Computed values

With TPSSh, we obtain for ordered Sc0.4Ga0.6N (space group Imm2) a computed smallest direct gap of 3.239 eV. Calculations on Ca3Zn3BiP2H3 (space group R3) with GGA-PBEsol yield a computed band gap of 0.85 eV. As measured, Bi2O2Se (I4/mmm) at ambient pressure has a Young's modulus of 59.9 GPa. With r²SCAN, we obtain for Bi2O2Se (bismuth oxyselenide) (space group I4/mmm) (at 5 GPa) a shear modulus (Hill average) of 41.41 GPa, a Young's modulus (Hill average) of 110.4 GPa, an elastic constant C11 of 195.2 GPa, an elastic constant C12 of 99.28 GPa and an elastic constant C13 of 64.69 GPa. Calculations on In2GaN2As (space group P3m1) (sheared by +3% between the [1-100] and [11-20] axes) with rev-vdW-DF2 yield a density of states within about 0.2 eV of the Fermi level of 0.106 states/eV per atom, an energy relative to the unstrained cell of 2.502 meV/atom and a shear stress of 1.361 GPa. Calculations on KAgNaIrH6 (space group F-43m) with r2SCAN+D3(BJ) (remark: doubtful: the cell and its end members may not have kept one structure) yield an energy of mixing from K2NaIrH6 and Ag2NaIrH6 in the Fm-3m structure of 12.98 meV/atom. When AgO (I41/a) is measured, the volume is 13.31 Å³/atom (diffraction). With PET-OMAD-S (machine-learned potential), we obtain for AgO (space group I41/a) a volume of 13.2 Å³/atom. When CdSe0.6Te0.4 (hexagonal, P63mc) is measured, the band gap is 1.55 eV (film, optical absorption). With GGA-PBEsol, we obtain for ordered CdSe0.6Te0.4 (space group C2/m) a computed band gap of 0.00 eV. Calculations on ordered CaIn0.5Ga0.5N (space group P4mm) with AM05 yield a volume of 16.8 Å³/atom. When CdP2 (P43212) is measured, the band gap is 2.06 eV (single crystal, 300 K). With DSH, we obtain for CdP2 (cadmium diphosphide) (space group Pna21) a computed band gap of 2.11 eV. Calculations on BaCu2TiO3Se (space group P1) with GGA-PBEsol yield an electron effective mass of 1.73 m_e. With HSE, we obtain for Ba3BSbO3 (space group P63/mmc) a computed band gap of 2.38 eV. Calculations on Hf3N4 (trihafnium tetranitride) (space group C2/m) ((001) biaxial strain, ε = -0.75%) with r²SCAN yield a lowest optical phonon at the zone centre (negative if imaginary) of 90.96 cm⁻¹. As measured, BiSBr (Pnma) has a volume of 26.00 Å³/atom (diffraction). With HSE06+D3, we obtain for BiSBr (bismuth thiobromide) (space group P21/m) a volume of 31.1 Å³/atom. With r2SCAN+rVV10, we obtain for Rh5Au (space group P4/mmm) a volume of 14.2 Å³/atom. With r²SCAN, we obtain for NbVIr2O8 (space group Immm) a magnetic moment of 0.05 μB/atom. Calculations on SrIr2In2 (space group I4/mmm) with HSEsol (remark: without LO-TO splitting) yield a highest zone-center phonon of 218 cm-1. With PET-MAD-S 1.6 (machine-learned potential), we obtain for YLiAu4 (space group R3m) (remark: without LO-TO splitting) a highest zone-center phonon of 448 cm-1. Calculations on CaLaIrRuSn2 (space group Pmm2) with HSE yield a volume of 24.2 Å³/atom. Calculations on Ba2ScTaO6 (space group P4/mmm) with r2SCAN+D3(BJ)-ATM yield a volume of 13.9 Å³/atom. Calculations on BaSn3Te4 (space group Cmmm) with GGA-PBEsol (remark: without LO-TO splitting) yield a highest zone-center phonon of 123 cm-1. Calculations on Ag5In (space group C2/m) with mBEEF yield a density of states within about 0.2 eV of the Fermi level of 0.281 states/eV per atom. Calculations on Hf3Ta2NbC6 (space group P-3m1) with r²SCAN yield a volume of 11.8 Å³/atom. With GGA-PBEsol, we obtain for Ag2InBS4 (space group I-4) ((001) biaxial strain, ε = +2%) a volume of 19.8 Å³/atom. With HSE12s, we obtain for ordered Si0.5Ge0.125Sn0.375 (space group P2) (remark: doubtful) a computed smallest direct gap of 0.242 eV. With PET-OMat-S (machine-learned potential), we obtain for beta-molybdenum monoboride (space group Cmcm) ((010) biaxial strain, ε = +0.5%) an energy relative to the unstrained cell of 0.777 meV/atom and a mean in-plane stress, positive in tension of 2.465 GPa. With Stillinger-Weber (force field), we obtain for Zn4SeS2Te (space group I-4) (+1% biaxial strain in the (100) plane) a volume of 23.0 Å³/atom. With r2SCAN+D4, we obtain for Be2Zn3Se4Te (space group R3m) ((11-20) biaxial strain, ε = -3%) an energy relative to the unstrained cell of 17.04 meV/atom and a mean in-plane stress, positive in tension of -4.330 GPa. Measurements on La3InN (Pm-3m) find a volume of 26.96 Å³/atom (diffraction). Calculations on antiperovskite La3InN (space group Pm-3m) with PET-OMat-S (machine-learned potential) yield a volume of 27.2 Å³/atom. With r2SCAN+D3(BJ), we obtain for Hf2PtSe3STe2 (space group Cm) (+1% biaxial strain in the (001) plane) a lowest optical phonon at the zone centre (negative if imaginary) of 47.95 cm⁻¹. With GGA-PBEsol, we obtain for Zr2Au3 (space group P4/nmm) (remark: without LO-TO splitting) a highest zone-center phonon of 220 cm-1. With r²SCAN, we obtain for RaGa2H6 (space group R3m) a density of 3.873 g/cm³, a mean distance to the nearest neighbour of 1.767 Å, a lattice constant a of 5.426 Å, a lattice constant c of 18.74 Å and a mean distance from the Ga site to its 3 nearest neighbours of 1.584 Å. With GGA-PBEsol, we obtain for Sr4NiPtZn2N2 (space group I4/mmm) a bulk modulus of 65 GPa.